[LDA] AlLiPtSn in F4̄3m, cell parameters taken from LiMgPtSn: average DOS within approximately ±0.2 eV of the Fermi level = 0.249 states/eV per atom, ⟨vF⟩ = 7.102 10⁵ m/s, Voigt–Reuss–Hill shear modulus = 17.38 GPa, aggregate Young's modulus Y (VRH) = 49.24 GPa, elastic stiffness coefficient c11 = 112.4 GPa, elastic stiffness coefficient c12 = 92.02 GPa
[PBEsol] Ge₂Si₆VW₃ in Cm: average volume per atom = 14 A^3/atom
[PBEsol] Si₂TaTi in Cmmm, (001) in-plane biaxial strain of -1%: computed electronic band gap = 0.0 eV
[LDA] elemental selenium in P3₁21: computed electronic band gap = 0.2 eV [measured: band gap = 1.8 eV (grey (trigonal))]
[PBE] magnesium tin nitride in R3m, at a pressure of 3 GPa: average volume per atom = 14 A^3/atom
[PBE+U] Ag₃CsGd₂Te₅ in Cmcm: formation enthalpy = -1.1 eV atom⁻¹
[r2SCAN] AgBr₆K₂Sb in Fm3̄m: average volume per atom = 34 A^3/atom
[PET-OMat-S (machine-learned potential)] ordered In₀.₅Ga₀.₂₅Al₀.₂₅N in Cm, (001) in-plane biaxial strain of +0.8%: strain energy per atom = 1.348 meV per atom, mean in-plane normal stress in the tension-positive convention = 2.021 GPa
[GW (G0W0@PBE)] lanthanum aluminium oxide in P3m1, cell parameters taken from LaScO₃: computed minimum vertical band gap = 3.121 eV [measured: unstrained LaAlO3 (perovskite, R-3c): band gap = 5.6 eV]
[PBEsol] La2RuAlO6 in P4/mmm (remark: doubtful): highest spin moment of any atom = 0.209 μ_B
[PBEsol] Cu4Mn4PAs3 in Amm2, +2% biaxial strain in the (001) plane (remark: not the ground state): average volume per atom = 13 A^3/atom
[PET-OMat-S (machine-learned potential)] L12 ScAl3 in Pm-3m: compression modulus = 83 GPa [measured: bulk modulus = 91.5 GPa (L12 ordered cubic, 298 K)]
[PBEsol] LaMn₃Si₂ in P6/mmm: average volume per atom = 15 A^3/atom
[r2SCAN] C₂SiW in P3m1: average DOS within approximately ±0.2 eV of the Fermi level = 0.336 states/eV per atom
[LDA] SeTeTi in P6̄m2, cell parameters taken from MoSeTe: average DOS within approximately ±0.2 eV of the Fermi level = 0.718 states/eV per atom
[HSE06@PBE] ordered Hg₀.₅Zn₀.₅S in P6₃mc, uniaxial strain ε = +2.4% along [112̄0]: computed minimum vertical band gap = 1.323 eV
[PW91] ordered SrZr₀.₅Ti₀.₅O₃ in P4/mmm (remark: doubtful: it includes the strain energy of another functional's geometry): formation enthalpy = -3.4 eV atom⁻¹
[LDA] β-trisilicon tetranitride in P6₃/m, -1.5% [0001] uniaxial strain, lateral dimensions fixed: computed electronic band gap = 4.3 eV [measured: unstrained Si3N4 (amorphous): band gap = 5.0 eV (stoichiometric)]
[PBE] beta-quartz silicon(IV) oxide: unit-cell parameter a = 5.106 Å, cell length c = 5.585 Å, density = 2.374 g/cc, ⟨dNN⟩ = 1.623 Å [measured: a = 5.01, c = 5.47 Å (high quartz (hexagonal), high-temperature form), density = 2.53 g/cm³ (β-quartz, high-temperature form)]
[PET-MAD-S 1.6 (machine-learned potential)] Cu₃Ti₂V in P3m1: average volume per atom = 14 A^3/atom
[PBEsol] CoRu3GeSi3 in Pm: average DOS within approximately ±0.2 eV of the Fermi level = 0.581 states/eV per atom, spin polarization P close to the Fermi level = -0.32 %, highest spin moment of any atom = 0.378 μ_B
[PET-OMat-S (machine-learned potential)] Al₂Co₂Ti in I4/mmm: lowest optical phonon frequency at Γ (imaginary shown as negative) = 164.6 cm^-1
[PBE] Co₆Ge₆Zr in P6/mmm: formation enthalpy = -0.3 eV atom⁻¹
[PBEsol] ordered Si₀.₅Sn₀.₅ in P6₃/mmc: elastic stiffness coefficient c13 = 61.69 GPa, elastic stiffness coefficient c33 = 123.8 GPa, elastic stiffness coefficient c44 = 36.53 GPa, ν (Hill average) = 0.339, polycrystalline longitudinal elastic wave velocity vl = 4.310 km/s, polycrystalline shear wave velocity = 2.127 km/s